{"compound": "scotlandite (lead sulfite)", "system": "(010)-oriented surface, film thickness 8.0 Å", "method": "revTPSS", "calculated band gap [eV]": 2.73}
{"compound": "Ba3Y4O9", "space_group": "R3", "measured": "band gap 5.59 eV (powder, diffuse reflectance)", "method": "r²SCAN", "calculated widest gap near the Fermi level [eV]": 3.878, "calculated gap between filled and empty levels [eV]": 3.878}
{"compound": "CoNi2Cu", "space_group": "P4/mmm", "system": "neutral Ni-on-Co antisite, 32-atom cell, from the pure elements", "method": "r²SCAN", "formation energy [eV]": 0.06}
{"compound": "germanium telluride (GeTe)", "space_group": "P212121", "measured": "GeTe (rhombohedral, low-temperature, R3m): density 6.2 g/cm³ (experimental density)", "method": "rev-vdW-DF2", "lattice constant a [Å]": 5.031, "lattice constant b [Å]": 8.608, "lattice constant c [Å]": 11.15, "density [g/cm³]": 5.506, "mean distance to the nearest neighbour [Å]": 2.674, "mean spacing of the layers [Å]": 5.577}
{"compound": "TaW2CN2", "space_group": "P3m1", "system": "neutral N vacancy (next to 3 Ta and 3 W), 24-atom cell", "method": "r²SCAN", "density of states within about 0.4 eV of the Fermi level [states/eV per atom]": 0.283}
{"compound": "PbCdSn2Se4", "space_group": "Pmmm", "system": "neutral Sn vacancy, 32-atom cell", "method": "LDA", "calculated gap between filled and empty levels [eV]": 0.000}
{"compound": "(0001) Ba3CaSr3 surface", "space_group": "P63/m", "system": "film thickness 6.9 Å", "method": "PBEsol", "surface energy [J/m2]": 0.39}
{"compound": "FeIr8Ru2", "space_group": "Cm", "method": "HSE06", "remark": "not the ground state", "density of states within about 0.4 eV of the Fermi level [states/eV per atom]": 0.647, "spin polarisation near the Fermi level [%]": 1.27, "largest spin moment on one atom [μB]": 3.548}
{"compound": "(10-10) Ba2IrNiZn6 surface", "space_group": "R-3m", "system": "film thickness 7.6 Å", "method": "HSE06", "density of states within about 0.2 eV of the Fermi level [states/eV per atom]": 0.359}
{"compound": "Ba2TiRuO6", "space_group": "Fm-3m", "system": "neutral Ru vacancy, 40-atom cell, from the pure elements", "method": "vdW-DF3-opt1", "formation energy [eV]": 5.05}
{"compound": "germanium diiodide (GeI2)", "space_group": "R-3m", "system": "2D slab, 1 monolayer", "measured": "bulk GeI2 (P-3m1): band gap 2.59 eV (optical measurement)", "method": "PBEsol", "calculated band gap [eV]": 2.05}
{"compound": "BaTiV2O8", "space_group": "P-3m1", "system": "(10-10) surface, 14.3 Å film", "method": "HSE06", "electron affinity [eV]": 4.84}